Calculated properties

rhombohedral CoGaCr2O6 (space group R3) was studied in r²SCAN+U, where its saturation magnetisation μ_0M_s equals 0.74 T.
Within DFT (r2SCAN), KSr3(CO3)4 (space group R32) is found to have a saturation magnetisation μ_0M_s of 0.038 T and a spin polarization at the Fermi level of -97 %.
monoclinic MnOF (space group Pm) was studied in r²SCAN+U, where its saturation magnetisation μ_0M_s equals 0.93 T and its spin polarization at the Fermi level equals 100 %.
monoclinic VBr4F6 (space group P21/c) was studied in r²SCAN+rVV10, where its saturation magnetisation μ_0M_s equals 0.056 T.
Cs4LiCa3Br12 (space group Im-3m) was studied in r²SCAN+rVV10, where its saturation magnetisation μ_0M_s equals 0.016 T and its spin polarization at the Fermi level equals -63 %.
Within DFT (r2SCAN), Ti2MnCoIr2Ga2 (space group P-4m2) is found to have a saturation magnetisation μ_0M_s of 0.19 T and a spin polarization at the Fermi level of -15 %.
When EuAl2Ge2 (P-3m1) is measured, the saturation moment per atom is 1.4 μB (trigonal CaAl2Si2-type, single crystal, 2 K, isothermal magnetization). Within DFT (r2SCAN), EuAl2Ge2 (space group P-3m1) is found to have a saturation magnetisation μ_0M_s of 0.73 T and a spin polarization at the Fermi level of 72 %.
Within DFT (r2SCAN), tetragonal Y3Mg2Ag (space group P4/mmm) is found to have a saturation magnetisation μ_0M_s of 0.018 T and a spin polarization at the Fermi level of -6 %.
Within r²SCAN+U, tetragonal SrEuVO2Br2 (space group I4mm) is found to have a saturation magnetisation μ_0M_s of 0.59 T.
Within DFT (r2SCAN), tetragonal W3Mo4Cr (space group P4/mmm) is found to have a saturation magnetisation μ_0M_s of 0.020 T and a spin polarization at the Fermi level of -1 %.
Within DFT (r2SCAN), tetragonal CuZnS2 (space group P-4m2) is found to have a saturation magnetisation μ_0M_s of 0.020 T and a spin polarization at the Fermi level of 4 %.
Within r²SCAN+U, NaLiUBr6 (space group P-31c) is found to have a saturation magnetisation μ_0M_s of 0.083 T.
monoclinic Sr3CaPu2N6 (space group C2/m) was studied in DFT (r2SCAN), where its saturation magnetisation μ_0M_s equals 0.36 T.
Within DFT (r2SCAN), orthorhombic NiPd (space group Cmcm) is found to have a saturation magnetisation μ_0M_s of 0.50 T and a spin polarization at the Fermi level of -79 %.
Within DFT (r2SCAN), monoclinic Sr5Ga2 (space group C2/c) is found to have a saturation magnetisation μ_0M_s of 0.001 T and a spin polarization at the Fermi level of -94 %.
Ti2TaMo2 (space group R-3m) was studied in DFT (r2SCAN), where its saturation magnetisation μ_0M_s equals 0.035 T and its spin polarization at the Fermi level equals -3 %.